DFT results

Within B3LYP, BiSbSe2Te in R3m, no. 160 (+2.4% biaxial strain parallel to (0001), zero out-of-plane strain) is found to have a calculated electronic band gap of 1.1 eV. Experiment gives unstrained BiSbSe2Te (tetradymite solid solution, R-3m) a band gap of 0.3 eV (77 K, scanning tunneling spectroscopy). Within PBEsol, KCd4P3 in R-3m (+1.5% biaxial strain in the (0001) plane) is found to have a frequency of the lowest Γ-point optical mode (negative values denote imaginary frequencies) of 39.74 cm^-1. NiPTe3 in C2/m was studied in PBE, where its average DOS within approximately ±0.2 eV of the Fermi level equals 0.642 states/eV per atom. GeBiGaSe4 in I-4m2, no. 119 was studied in optB88-vdW (remark: doubtful: it includes the strain energy of another functional's geometry), where its formation enthalpy equals -0.2 eV per atom. Within PET-OMAD-S (machine-learned potential), HfZr2TiO8 in C222, no. 21 (+3% (001) biaxial strain) is found to have a volume per atom of 14 Å³/atom. Within PBE, Cs2MnPtI6 in P-3m1, no. 164 is found to have a maximum spin magnetic moment on a single atom of 4.292 μB. lanthanum lutetium oxide in P3m1, no. 156 was studied in revTPSS (remark: doubtful), where its conduction-band effective mass equals 1.61 m0. C15 NbCo2 in Fd-3m was studied in PBE, where its volume per atom equals 13 Å³/atom. As measured, NbCo2 (Fd-3m) has a volume of 12.95 Å³/atom (diffraction).